{"compound": "Ca5OSe4", "space_group": "#119", "method": "HSE", "enthalpy of formation [eV atom⁻¹]": -2.10}
{"compound": "dicalcium plumbide", "space_group": "#225", "method": "r²SCAN", "volume per atom [Å³/atom]": 36.4}
{"compound": "K2LaYO4", "space_group": "#10", "method": "DD-RSH-CAM", "calculated band-gap energy [eV]": 6.84}
{"compound": "SrAg", "space_group": "#221", "method": "GGA-PBEsol", "volume per atom [Å³/atom]": 28.3, "measured": "SrAg (Pnma): volume = 31.64 Å³/atom (diffraction)"}